Calculated properties

r²SCAN gives CsPbBiF<sub>6</sub> (P2<sub>1</sub>/m, monoclinic) a calculated smallest direct gap of 5.29 eV.

a learned potential, which relaxed it where DFT didn't gives Ir3Bi8 (R-3) a MLIP-relaxed volume of 26.28 Å³/atom, a MLIP formation energy of the MLIP-relaxed structure of 0.136 eV per atom and an energy above hull after MLIP-only relaxation of 137 meV per atom.

r2SCAN+rVV10 predicts that BaMgSbH (P3m1) has a ΔE<sub>f</sub> of -0.92 eV per atom.

HSE (33% exact exchange) defect energies with mass action predicts that CuI grown in a hydrogen ambient (10^0 bar, 270 °C, anion share 0.9) with Li at a doping level of 10^15.5 cm⁻³ (remark: hydrogen from H2 or its compound with the anion, whichever gives it the lower chemical potential) has a log10 of the p-type carrier density in 1/cm³ of 20.47, a decimal logarithm of the compensation charge density in cm⁻³ of 12.01, a log10 of the solubility limit in cm⁻³ of 20.52 and a chemical-potential supersaturation of -0.542 eV.

r²SCAN predicts that LiCaGaF<sub>6</sub> (P-31c, trigonal) has a ΔE<sub>f</sub> of -3.44 eV per atom.

HSE gives AgCuZnCl<sub>4</sub> (I-4, tetragonal) a calculated band-gap energy of 3.05 eV.

The DFT code (rVV10) predicts that Mg2(difluoroterephthalate)(difluoroterephthalate)(tetrazine) has an E<sub>bind</sub>(CF<sub>4</sub>) of 26.5 kJ/mol, an E<sub>bind</sub>(CHF<sub>3</sub>) of 37.7 kJ/mol, a LCD of 9.01 Å and a pore-limiting diameter (PLD) of 7.3 Å.

GGA-PBE predicts that Hg<sub>5</sub>In<sub>2</sub>Te<sub>8</sub> (I-4m2, tetragonal) has a total magnetic moment per atom of 0.00 μB/atom.

r²SCAN predicts that Zr<sub>2</sub>HgBiN (P3m1, trigonal) has a calculated band-gap energy of 0.00 eV.

r²SCAN predicts that AuBe<sub>55</sub> (P-6, hexagonal) has a ΔE<sub>f</sub> of 0.00 eV per atom.

HSE predicts that AcPaO4 (R-3m) has a calculated band-gap energy of 3.52 eV.

band alignment in G0W0 (on r2SCAN's bands) gives a (1 1 0) slab of InSnF<sub>3</sub> (P2<sub>1</sub>2<sub>1</sub>2<sub>1</sub>, orthorhombic) (against: Si) a G0W0 ionization potential of 6.79 eV, a depth of the G0W0 quasiparticle conduction band edge below the vacuum level of 3.04 eV, a CBO vs Si (G0W0, most stable face) of 1.58 eV, a G0W0 hole injection barrier from silicon at the most stable surface of 0.85 eV and a G₀W₀ limiting barrier height for carriers from silicon of 0.85 eV.

r²SCAN predicts that Rb2ThH6 (P-62m) has an atomic volume of 17.4 Å³/atom.

HSE predicts that boron monoarsenide (BAs) (R3m, rhombohedral) has a calculated smallest direct gap of 3.30 eV. Experimentally, BAs (zinc blende, F-43m) has a smallest direct gap of 4.12 eV (300 K, spectroscopic ellipsometry).

r²SCAN predicts that nitratine (nitrate of soda) has a ρ of 2.33 g/cm^3, a formation energy with respect to competing phases of -252 meV per atom and a crystal binding energy relative to isolated atoms of 3.86 eV per atom. Measurements on it find a density of 2.261 g/cm³ (soda niter, from X-ray cell) and a cohesive energy of 1795.4 kJ/mol (298 K).

r²SCAN predicts that Li5AlO4 (Pmmn) has a ρ of 2.26 g/cm^3, a formation energy with respect to competing phases of 5 meV per atom and a crystal binding energy relative to isolated atoms of 4.67 eV per atom. Experiment gives Li5AlO4 (phase not stated) a density of 2.22 g/cm³.